rhombohedral Na3InCl6 (space group R3)
functional: SCAN
calculated lowest direct bandgap: 4.334 eV

monoclinic germanium dioxide (space group C2/m)
functional: DD-r²SCANH
calculated lowest direct bandgap: 9.024 eV
observed: GeO2 (rutile, P42/mnm): band gap 4.68 eV

cubic titanium orthosilicate (space group F-43m)
functional: DFT (LDA)
calculated lowest direct bandgap: 4.348 eV

ZrSiS4 (space group I41/amd), at 4 GPa
functional: PBEsol0
calculated lowest direct bandgap: 3.457 eV

C8H18N2Te4 (space group C2/m)
functional: r²SCAN+D3(BJ)
calculated lowest direct bandgap: 1.189 eV

rhombohedral Sr3Ta2O8 (space group R-3m), ε_[1-100] = -1%, uniaxial
functional: DFT-r2SCAN
remark: doubtful: the cells may differ in a second way, such as a distortion that only some of them made, so their differences needn't come from the stated change
calculated lowest direct bandgap: 4.873 eV

orthorhombic boron nitride (space group Fmm2)
functional: N12-SX
calculated lowest direct bandgap: 6.008 eV
orientationally averaged effective hole mass (harmonic average): 0.903 mₑ
observed: BN (hexagonal (layered), P63/mmc): smallest direct gap 6.42 eV (film, 300 K, photocurrent excitation spectroscopy)

trigonal Ga2AlPAs2 (space group P3m1)
functional: PBEsol+D3
calculated lowest direct bandgap: 1.082 eV

monoclinic CaSnSb2O8 (space group C2/m), in the unit cell of SrSnSb2O8
functional: DFT-HSE06
calculated lowest direct bandgap: 3.097 eV

triclinic C10H6F2N4 (space group P-1)
functional: DD-PBE0
calculated lowest direct bandgap: 3.898 eV

monoclinic germanium diselenide (space group P21/c)
functional: GW (G₀W₀@r²SCAN)
calculated lowest direct bandgap: 3.161 eV

tetragonal Ag2Bi2O2SSe (space group P4mm)
functional: revM11
calculated lowest direct bandgap: 6.043 eV

β-Li3TaO4 (space group C2/c), -2% uniaxial strain along [100]
functional: DFT-HSE06
calculated lowest direct bandgap: 6.308 eV
strain energy Es: 1.206 meV per atom
tension-positive uniaxial stress: -1.895 GPa
observed: unstrained Li3TaO4 (C2/c): smallest direct gap 4.85 eV (diffuse reflectance)

Au2ZnGeSe4 (space group Pmn21)
functional: mBJ
calculated lowest direct bandgap: 1.221 eV

triclinic ordered SrPb2O2Br0.5Cl1.5 (space group P1), biaxially strained by -1% in the (001) plane
functional: GW (G₀W₀@r²SCAN)
calculated lowest direct bandgap: 3.558 eV

monoclinic C3H3BrN2S3 (space group P21/m)
functional: HSE06+D3(BJ)
calculated lowest direct bandgap: 2.358 eV

orthorhombic scandium(III) selenide (space group Fddd)
functional: DFT-HSE06
calculated lowest direct bandgap: 1.502 eV
observed: band gap 2.13 eV

tetragonal Cs3Ag2I (space group P4/mmm), +3% strain along [100], no Poisson relaxation
functional: vdW-DF-cx
calculated lowest direct bandgap: 1.222 eV

4H-zinc sulfide, biaxially strained by -0.5% in the (11-20) plane
functional: evGW@r²SCAN
calculated lowest direct bandgap: 4.009 eV
median energy of optical transitions: 8.194 eV
observed: unstrained ZnS (4H, P63mc): band gap 3.85 eV

monoclinic ordered Sr0.5Ca0.5LaAgSe3 (space group Pm), in the unit cell of SrCaLa2Ag2Te6
functional: DFT-HSE06
calculated lowest direct bandgap: 2.222 eV

C8H8I4 (space group P21/c)
functional: HSE06+D3
calculated lowest direct bandgap: 3.636 eV
orientationally averaged effective hole mass (harmonic average): 1.323 mₑ

KNaSr2Cl6 (space group R3), +0.75% uniaxial strain along [11-20]
functional: HSEsol
calculated lowest direct bandgap: 6.506 eV

orthorhombic Cs2CdPb (space group Cmcm)
functional: CAM-B3LYP
calculated lowest direct bandgap: 2.808 eV

monteponite (cadmium oxide), biaxially strained by -2% in the (001) plane
functional: DFT-HSE06
calculated lowest direct bandgap: 2.312 eV
strain energy Es: 7.266 meV per atom
mean in-plane stress (negative in compression): -4.706 GPa
observed: unstrained CdO (Fm-3m): smallest direct gap 2.28 eV

orthorhombic ordered Ba0.25Sr0.75Se0.25Te0.75 (space group Amm2), biaxially strained by +2% in the (010) plane
functional: DFT-HSE06
calculated lowest direct bandgap: 2.538 eV
orientationally averaged effective hole mass (harmonic average): 0.426 mₑ
strain energy Es: 7.605 meV per atom
mean in-plane stress (negative in compression): 1.574 GPa

orthorhombic BaSrPbF6 (space group Imm2), ε_[100] = +2%, uniaxial
functional: DFT-r2SCAN
calculated lowest direct bandgap: 5.754 eV

NaLiGeTeO6 (space group R3), -1% biaxial strain in the (0001) plane
functional: GW (G₀W₀@r²SCAN)
calculated lowest direct bandgap: 6.668 eV

rhombohedral SrPdBr6 (space group R-3m)
functional: DFT-HSE06
remark: doubtful: it relaxed to a cell whose proportions differ from the given one's by over 8%
calculated lowest direct bandgap: 1.634 eV

monoclinic C6N6O3 (space group P21/c)
functional: HSEsol
calculated lowest direct bandgap: 5.032 eV

rhombohedral ZnS2C2Se6F6 (space group R-3)
functional: HSE06+D3(BJ)
calculated lowest direct bandgap: 0.749 eV

orthorhombic MgSiN2 (space group Pna21), +1.6% uniaxial strain along [001], other dimensions held
functional: DFT-r2SCAN
calculated lowest direct bandgap: 5.042 eV
observed: MgSiN2 (Pna21): smallest direct gap 6.35 eV (film, optical transmittance)

monoclinic ordered GeSe0.25Te0.75 (space group Cm), under +1.8% shear between [010] and [001]
functional: DFT-HSE06
calculated lowest direct bandgap: 0.661 eV
strain energy Es: 1.391 meV per atom
σ_shear: 0.904 GPa